When ordered Hf₀.₂₅Zr₀.₇₅O₂ (P1) is calculated with derived from HSE06, and from the Bethe-Salpeter equation (on r2SCAN's bands, from G0W0's gap), with any spin-orbit correction, the optical gap (first bright exciton, SOC-corrected) is 5.49 eV.

When CaSn(BO3)2 (R-3) is measured, the size of the birefringence is 0.118 (nordenskioldine) and the refractive index is 1.66 (nordenskiöldine, at 589 nm, along c). We ran HSE06, of the electrons alone, at long wavelengths on nordenskiöldine (CaSn(BO₃)₂) and found that its optical birefringence is 0.115 and its optical index n is 1.725.

We ran HSE06+D3 on Sb₈Te₉ (R3̄m) and found that its calculated VBM–CBM gap is 0.00 eV.

Experimentally, CaAl2O4 (P21/c) has a formation enthalpy of -2326.3 kJ/mol, or -3.4444 eV/atom (298.15 K). We ran r²SCAN on CaAl2O4 (P21/m) and found that its ΔHf is -3.33 eV/atom.

We ran r²SCAN on Y₂CuGe (Amm2) and found that its ΔHf is -0.66 eV/atom.

We ran r²SCAN on TmFe2Si2 (I4/mmm) (remark: 4f moments left out) and found that its magnetization M is 0.99 μB/atom.

When ZnAl₁₀O₁₆ (R3m) is calculated with r2SCAN0, the magnetization M is 0.00 μB/atom.

We ran Eliashberg theory (on r2SCAN's linear response, with PBEsol's spin-orbit correction) on Ti₄TaN₄ (I4/m) and found that its Sommerfeld coefficient γ (r2SCAN, SOC-corrected where applicable) is 11.58 mJ/(mol K²), its anisotropic Eliashberg Tc (r2SCAN, with any spin-orbit correction) is 2.1 K, its electron-phonon mass enhancement parameter λ is 0.47, its Tc (isotropic Migdal–Eliashberg) is 1.6 K, its clean-limit London penetration depth (r2SCAN, with any spin-orbit correction) is 72 nm and its coherence length ξ of the defect-free superconductor is 205 nm.

We ran AMSET (on r2SCAN's bands) on ordered Sr₀.₈Ca₀.₂O (R3̄m) (wavelength: 248, thickness: 2000, diameter: 50, bias: 3, gap: HSE06, bands: semilocal) and found that its electron mobility (μe) in the PD is 43.3 cm²/Vs and its μh (photodiode) is 6.6 cm²/Vs.

When YInSe₃ (Cmc2₁) is calculated with HSE06+D3, the calculated VBM–CBM gap is 2.23 eV.

We ran r²SCAN on painite (CaAl₉ZrO₁₅(BO₃)) and found that its calculated VBM–CBM gap is 5.46 eV.

When Cu₂HgGeSeS₃ (Cm) is calculated with r²SCAN, the K0 is 73 GPa.

When CsPt₂Te₃ (R3̄m) is calculated with r2SCAN+rVV10, the average volume per atom is 32.5 Å³ per atom.

When Mg2Ge3O8 (P63mc) is calculated with r2SCAN+U, the rigidity modulus is 79 GPa and the Young's modulus (Y) is 204 GPa.

When Nd₃Ga₅SiO₁₄ (P3) is calculated with r²SCAN, the largest squared coupling factor of the longitudinal thickness mode is 12.3 %, the maximum longitudinal piezoelectric strain coefficient is 9.1 pC/N, the maximum longitudinal piezoelectric stress coefficient is 2.80 C/m², the largest transverse piezoelectric stress coefficient e31,f of a film clamped in plane is 1.78 C/m², the largest g33 over all crystal orientations is 46.8 mV m/N and the (e31,f²/ε)_max is 12.6 GPa.

When CuNiF6 (R-3) is calculated with r2SCAN+U (remark: with a line 92% as strong at 583 cm⁻¹), the strongest IR peak wavenumber is 533 cm⁻¹.

Experimentally, SbSiTe3 (R-3) has a band gap of 0.6 eV (powder, optical absorption edge). We ran HSE06 on SbSiTe₃ (R3̄) and found that its calculated lowest direct bandgap is 0.92 eV and its calculated band-gap energy (incl. SOC) is 0.66 eV.

When ScVCl₆ (P3̄1c) is calculated with HSE06+D3, the four-phonon scattering fraction for heat-carrying phonons at room temperature (BTE, HSE06) is 11.8 % and the phonon MFP at 50% of cumulative κL at room temperature from the HSE06 Boltzmann transport equation is 18.9 nm.

When ordered AlTe₀.₇₅S₀.₂₅ (P6₃mc) is calculated with r2SCAN+rVV10 with the gap of HSE06, with independent particles, the maximum principal index of refraction at λ = 1550 nm is 2.77.

We ran Boltzmann equation in r2SCAN+U, with Mg's mass set to 91.2 on MgMo2O4 (Fd-3m) (temperature: 300, mass of: Mg, mass: 91.2) (remark: without scattering by spins) and found that its b-axis lattice thermal conductivity κl at room temperature from Boltzmann transport theory in r2SCAN+U, with one element assigned a different mass is 16.49 W/m·K and its r²SCAN+U Boltzmann transport lattice thermal conductivity κ_lat along c at room temperature with one element assigned a different mass is 18.34 W/m·K.

As measured, LaZrO2N (Pnma) has a band gap of 2.8 eV. We ran HSE06 on LaZrO₂N (Pnma) and found that its calculated VBM–CBM gap is 2.84 eV.

When a (010)-oriented SiSeS surface (Ima2) is calculated with r2SCAN+rVV10, the VBM depth below vacuum is 6.09 eV.

When L12 PdCu₃ is calculated with r2SCAN, from the Fermi surface, the directionally averaged Drude plasma energy is 7.23 eV.

We ran r²SCAN on BaVO₃ (Pm3̄m) and found that its minimum plasma frequency over polarization directions is 3.10 eV, its second-largest principal plasma energy ħω_p as a fraction of the largest is 1, its solar absorptivity of a planar surface is 69 %, its daylight transmittance at a film thickness of 10 nm is 83 %, its −ε′/ε″ (633 nm) is 0.00 and its reflectance at 633 nm is 15 %.

When Ti₅Nb₃ (Pmm2) is calculated with r²SCAN, the mass density is 6.08 g/cm^3, the energy relative to the most stable decomposition products is 54 meV atom⁻¹, the cohesive energy is 5.29 eV/atom and the density of states at the Fermi level is 1.14 per eV per atom.

When ordered Ba₀.₅Sr₀.₅Dy₂O₄ (Pmc2₁) is calculated with r²SCAN, the ΔHf is -3.63 eV/atom.

We ran r²SCAN on Ta₂Au (Fmmm) and found that its mass density is 17.61 g/cm^3, its energy relative to the most stable decomposition products is 32 meV atom⁻¹, its cohesive energy is 6.56 eV/atom and its density of states at the Fermi level is 0.56 per eV per atom.

When NiTaO₃ (P1̄) is calculated with Boltzmann equation in r2SCAN+U (remark: without scattering by spins), the κ_lat anisotropy ratio (max/min) at room temperature from BTE calculations using r2SCAN with a Hubbard U correction is 1.42, the r2SCAN+U BTE phonon thermal conductivity κph in the direction of poorest heat conduction at room temperature is 2.77 W/m·K and the κl,avg (300 K, phonon BTE, r2SCAN+U) is 3.40 W/m·K.

We ran r2SCAN+rVV10 on Ag₂HgSiTe₄ (I4̄2m) and found that its r2SCAN-BTE phonon thermal conductivity at room temperature, maximised over all directions is 0.48 W/m·K.

We ran r²SCAN on SrMgPt (Pnma) and found that its mass density is 7.07 g/cm^3, its energy relative to the most stable decomposition products is -35 meV atom⁻¹, its cohesive energy is 3.86 eV/atom and its density of states at the Fermi level is 0.31 per eV per atom.

We ran r²SCAN on LaBO₃ (R3̄c) and found that its magnetization M is 0.00 μB/atom.

When HfMoO4 (P2/c) is calculated with r2SCAN0, the average volume per atom is 11.7 Å³ per atom.